[DFT (PBE)] PdPt3 (Pm-3m): elastic constant C44 = 75.42 GPa, Poisson's ratio (Hill average) = 0.381, longitudinal speed of sound in a polycrystal = 4.092 km/s, transverse speed of sound in a polycrystal = 1.794 km/s, elastic Debye temperature = 241.9 K
[DFT (PBEsol)] TiAl2 (Fm-3m): elastic constant C44 = 8.22 GPa, Poisson's ratio (Hill average) = 0.444, longitudinal speed of sound in a polycrystal = 5.467 km/s, transverse speed of sound in a polycrystal = 1.731 km/s, elastic Debye temperature = 218.5 K
[PET-OMAD-S (machine-learned potential)] WTeS6 (R-3): elastic constant C44 = 49.03 GPa, Poisson's ratio (Hill average) = 0.364, longitudinal speed of sound in a polycrystal = 3.930 km/s, transverse speed of sound in a polycrystal = 1.819 km/s, elastic Debye temperature = 223.2 K
[PET-OMat-S (machine-learned potential)] ZrNb5CN5 (P3m1): elastic constant C44 = 137.4 GPa, Poisson's ratio (Hill average) = 0.278, longitudinal speed of sound in a polycrystal = 7.995 km/s, transverse speed of sound in a polycrystal = 4.435 km/s, elastic Debye temperature = 657.4 K
[PET-OMat-S (machine-learned potential)] AgScRb2Cl6 (P4/mmm): elastic constant C44 = 7.10 GPa
[MACE-MPA-0 (machine-learned potential)] MoZrSiN (R3m): elastic constant C44 = 45.85 GPa, Poisson's ratio (Hill average) = 0.334, longitudinal speed of sound in a polycrystal = 4.645 km/s, transverse speed of sound in a polycrystal = 2.322 km/s, elastic Debye temperature = 319.1 K
[SevenNet-0 (machine-learned potential)] Na2Se (P63/mmc), on the lattice of Na2S: elastic constant C44 = 17.31 GPa
[SevenNet-l3i5 (machine-learned potential)] Fe6LuGe3Si3 (P-6m2): elastic constant C44 = 58.67 GPa
[PET-OMAD-S (machine-learned potential)] Cd3MgS2Te2 (P3m1): elastic constant C44 = 13.42 GPa, Poisson's ratio (Hill average) = 0.361, longitudinal speed of sound in a polycrystal = 3.695 km/s, transverse speed of sound in a polycrystal = 1.724 km/s, elastic Debye temperature = 188.8 K
[DFT (PBE)] TaVN2 (P-6m2): elastic constant C44 = 226.6 GPa, Poisson's ratio (Hill average) = 0.208, longitudinal speed of sound in a polycrystal = 7.681 km/s, transverse speed of sound in a polycrystal = 4.663 km/s, elastic Debye temperature = 714.0 K
[PET-MAD-S 1.6 (machine-learned potential)] YSc2N3 (I4/mmm): elastic constant C44 = 144.7 GPa, Poisson's ratio (Hill average) = 0.167, longitudinal speed of sound in a polycrystal = 8.560 km/s, transverse speed of sound in a polycrystal = 5.412 km/s, elastic Debye temperature = 763.1 K
[PET-OMat-S (machine-learned potential)] WTeO6 (P4mm) (remark: doubtful): elastic constant C44 = 73.38 GPa, Poisson's ratio (Hill average) = 0.206, longitudinal speed of sound in a polycrystal = 8.085 km/s, transverse speed of sound in a polycrystal = 4.917 km/s, elastic Debye temperature = 669.8 K
[DFT (PBE)] K2CaNI (P4/mmm): elastic constant C44 = 16.26 GPa
[DFT (PBEsol)] Cd (I4/mmm): elastic constant C44 = 30.10 GPa
[PET-OMat-S (machine-learned potential)] Al3NPAs (P3m1): elastic constant C44 = 37.31 GPa
[PET-OMat-S (machine-learned potential)] wurtzite mercuric telluride: elastic constant C44 = 11.38 GPa, Poisson's ratio (Hill average) = 0.317, longitudinal speed of sound in a polycrystal = 2.589 km/s, transverse speed of sound in a polycrystal = 1.341 km/s, elastic Debye temperature = 134.1 K; vs experiment: HgTe (F-43m): Poisson's ratio = 0.35 (290 K, Hill average from single-crystal stiffnesses), longitudinal speed of sound = 2.76 km/s (298 K), Debye temperature = 141.5 K
[PET-OMAD-S (machine-learned potential)] HgCdSSe (P3m1): elastic constant C44 = 11.45 GPa, Poisson's ratio (Hill average) = 0.383, longitudinal speed of sound in a polycrystal = 3.308 km/s, transverse speed of sound in a polycrystal = 1.440 km/s, elastic Debye temperature = 161.9 K
[PET-OMat-S (machine-learned potential)] lithium aluminum disulfide (R3m): elastic constant C44 = 13.20 GPa, Poisson's ratio (Hill average) = 0.282, longitudinal speed of sound in a polycrystal = 5.635 km/s, transverse speed of sound in a polycrystal = 3.104 km/s, elastic Debye temperature = 378.7 K
[PET-MAD-S 1.6 (machine-learned potential)] Rb2LiRhBr6 (P-3m1): elastic constant C44 = 1.42 GPa, Poisson's ratio (Hill average) = 0.329
[DFT (r2SCAN)] Sc (Fm-3m): elastic constant C44 = 29.21 GPa, Poisson's ratio (Hill average) = 0.347, longitudinal speed of sound in a polycrystal = 5.012 km/s, transverse speed of sound in a polycrystal = 2.427 km/s, elastic Debye temperature = 277.0 K; vs experiment: Sc (P63/mmc): Poisson's ratio = 0.279 (polycrystal, 295 K), longitudinal speed of sound = 5.57 km/s, transverse speed of sound = 3.07 km/s; Sc (phase not stated): Debye temperature = 360 K (calorimetric, from low-temperature heat capacity)
[PET-OMat-S (machine-learned potential)] RuCuNi (P3m1): elastic constant C44 = 76.61 GPa, Poisson's ratio (Hill average) = 0.299, longitudinal speed of sound in a polycrystal = 5.659 km/s, transverse speed of sound in a polycrystal = 3.031 km/s, elastic Debye temperature = 436.0 K
[MACE-MPA-0 (machine-learned potential)] Cu2CdSnO4 (P-3m1): elastic constant C44 = 11.66 GPa, Poisson's ratio (Hill average) = 0.384, longitudinal speed of sound in a polycrystal = 4.761 km/s, transverse speed of sound in a polycrystal = 2.070 km/s, elastic Debye temperature = 282.3 K
[PET-OMAD-S (machine-learned potential)] ScGa3In2N6 (P3m1): elastic constant C44 = 54.79 GPa, Poisson's ratio (Hill average) = 0.312, longitudinal speed of sound in a polycrystal = 6.348 km/s, transverse speed of sound in a polycrystal = 3.318 km/s, elastic Debye temperature = 467.4 K
[DFT (PBEsol)] NiRb2O2 (I4/mmm): elastic constant C44 = 9.42 GPa, largest spin moment on one atom = 1.191 μB, Poisson's ratio (Hill average) = 0.302, longitudinal speed of sound in a polycrystal = 3.408 km/s, transverse speed of sound in a polycrystal = 1.814 km/s, elastic Debye temperature = 215.1 K